DFT results

Q: What does mBEEF give for Ca1 Ga1 O1 P1 in P3m1?
A: The mean atomic volume is 18.1 Å³/atom.

Task: estimate the TM result for Ba1 F6 Ta2 in P-31m.
Answer: mean atomic volume 14.8 Å³/atom

Task: estimate the OFR2 result for Pd1 Ti3 in I4/mmm.
Answer: mean atomic volume 15.9 Å³/atom

Task: estimate the LDA result for AlB2-type ScB2.
Answer: mean atomic volume 9.6 Å³/atom
Experiment gives it a volume of 10.08 Å³/atom (diffraction).

Task: estimate the BKS (force field) result for SiO2 in C2221 (at 2 GPa).
Answer: mean atomic volume 13.7 Å³/atom
Measurements on SiO2 (C2221) at ambient pressure find a volume of 15.08 Å³/atom (diffraction).

Q: What does r2SCAN give for Ge2 La1 Pd1 Si1 in I4mm (+1% biaxial strain in the (100) plane)?
A: The mean atomic volume is 19.7 Å³/atom.

Q: What does r2SCAN+SOC give for AlB2-type BaGa2?
A: The mean atomic volume is 28.8 Å³/atom.

Q: What does r2SCAN give for m-LaNbO4 (+2.4% biaxial strain in the (001) plane)?
A: The mean atomic volume is 14.3 Å³/atom.
Measurements on unstrained LaNbO4 (C2/c) find a volume of 13.85 Å³/atom (diffraction).

Q: What does SevenNet-0 (machine-learned potential) give for Ge1 K4 P4 Si1 in I222?
A: The mean atomic volume is 28.0 Å³/atom.

Task: estimate the r2SCAN result for FeB-type HfSi (at 7.5 GPa).
Answer: mean atomic volume 16.2 Å³/atom
Experiment gives HfSi (Pnma) at ambient pressure a volume of 16.97 Å³/atom (diffraction).

Task: estimate the CHGNet 0.3.0 (machine-learned potential) result for WZ InP.
Answer: mean atomic volume 26.4 Å³/atom
In experiments on InP (F-43m), the volume is 25.03 Å³/atom (diffraction).

Q: What does HISS give for MgZnSe2 in R-3m?
A: The mean atomic volume is 19.6 Å³/atom.

Task: estimate the CAM-B3LYP result for Li2 Mg1 Te4 Th1 in P2/m.
Answer: mean atomic volume 29.3 Å³/atom

Q: What does HSE06 give for Nb2Mn3Sn in R-3m (remark: doubtful)?
A: The mean atomic volume is 17.7 Å³/atom.

Q: What does MS1 give for Al1 Co1 Ti1 in I4mm (-1% uniaxial strain along [001])?
A: The mean atomic volume is 13.4 Å³/atom.

Task: estimate the LDA result for Ca1 S3 in Aea2.
Answer: mean atomic volume 20.5 Å³/atom